DFT results

Li$_3$Ge (space group P-6m2) | PBE | net magnetic moment μ 0.00 Bohr magnetons per atom
Co$_2$SbOF$_5$ (space group P-1) | r2SCAN+U | net magnetic moment μ 0.00 Bohr magnetons per atom
VW2ReB4 (space group Pmm2) | r2SCAN | cell volume per atom 9.9 Å³ per atom
HfMn4P2 (space group P42/mnm) | r2SCAN | volumetric mass density 8.48 g cm⁻³ | energy relative to the most stable decomposition products 50 meV per atom | cohesive energy (E$_{coh}$) 4.36 eV atom⁻¹ | density of states at the Fermi level 0.73 per eV per atom
LiBH$_4$ (space group R3m) | r2SCAN | volumetric mass density 0.66 g cm⁻³ | cohesive energy (E$_{coh}$) 3.19 eV atom⁻¹; vs measured: LiBH4 (phase not stated): density 0.66 g/cm³ (298 K, orthorhombic)
Na$_2$HgBi (space group P4/mmm) | r2SCAN | calculated band gap 0.00 eV
Ce$_2$Ni$_7$Al$_3$ (space group Cmmm) | r2SCAN | enthalpy of formation -0.48 eV atom⁻¹
KAuTe (space group P-6m2) | PBE | cell volume per atom 33.1 Å³ per atom; vs measured: KAuTe (P63/mmc): volume 30.36 Å³/atom (diffraction)
PtI3Cl (space group Cc) | r2SCAN+rVV10 | cell volume per atom 34.0 Å³ per atom
Cs$_2$TlAlF$_6$ (space group Fm-3m), start: r²SCAN | G₀W₀@r2SCAN | minimum direct gap from r²SCAN-based G₀W₀ 9.17 eV | ΔE$_g$ (direct minus fundamental, G0W0 from r²SCAN) 0.25 eV
BaPr$_2$Sc$_2$O$_7$ (space group P4$_2$/mnm) | r2SCAN | volumetric mass density 5.95 g cm⁻³ | energy relative to the most stable decomposition products -34 meV per atom
KYCu$_2$As$_2$ (space group P-3m1) | r2SCAN | volumetric mass density 5.16 g cm⁻³ | cohesive energy (E$_{coh}$) 3.89 eV atom⁻¹ | density of states at the Fermi level 0.155 per eV per atom